Computed values

Within VASP (PBEsol with hybrid band edges), WSe₂:Nb (30% WS₂, [Nb] = 10^19.7 cm⁻³, growth temperature 950 °C, anion share 0.7) (remark: in holes, at the solubility limit) is found to have a log10 doping limit (cm⁻³) of 20.61. Within r2SCAN meta-GGA, tetragonal As₂CsNi₂ [I4/mmm] is found to have a mass per unit volume of 5.80 g cm⁻³, a cohesion energy of 3.60 eV/atom and a total density of states (TDOS) at EF of 0.48 per eV per atom. Within r2SCAN meta-GGA, orthorhombic BaF₅Ga [P2₁2₁2₁] is found to have an E_f of -3.5 eV/atom. tetragonal iodine pentafluoride [I4mm] was studied in vdW-DF-cx, where its mean atomic volume equals 19 Å^3/atom. Experimentally, IF5 (C2/c) has a volume of 15.91 Å³/atom (diffraction). Within DFT (PBE), the (331) surface of Rh2P [Fm-3m] is found to have a vacuum work function of 4.7 eV. tetragonal niobium oxyphosphate [P4/nmm] was studied in r2SCAN meta-GGA, where its E_f equals -2.7 eV/atom. Within our DFT code (r2SCAN), Ag(100)|MgO|NiO at −1.5% strain is found to have a work function of 3.81 eV, an ordering energy (ΔE_ord) of 113 meV, an overlayer stress of 0.315 N/m and an ideal work of separation of 0.576 J m-2. Within r2SCAN+rVV10, matlockite-type SrClF [P4/nmm] is found to have a magnetic moment per atom of 0.0 Bohr magnetons per atom. Within r2SCAN+rVV10, hexagonal boron nitride [P6₃/mmc] is found to have a mass per unit volume of 2.17 g cm⁻³, an E_hull (compound itself excluded from the hull) of 14 meV atom⁻¹ and a cohesion energy of 6.94 eV/atom. When it is measured, the density is 2.27 g/cm³ (h-BN) and the cohesive energy is 6.6 eV per atom (hexagonal). Within r2SCAN meta-GGA, CaPb(BO3)2 [R-3] is found to have an ion-clamped dielectric constant (r²SCAN) of 3.56. Within the learned potential PET-MAD (on structures that it relaxed and DFT didn't), tetragonal BaFMgP [P4/nmm] (ion: Mg, by: vacancy) is found to have a Mg vacancy migration barrier from a machine-learned potential of 0.75 eV. monoclinic lithium indium molybdate [C2/c] was studied in a hybrid's calculation of manganese's light (HSE06 ΔSCF on r2SCAN+U's structure, scaled to measurement), where its photon energy of the ²E_g → ⁴A_2g line of tetravalent manganese equals 1.78 eV.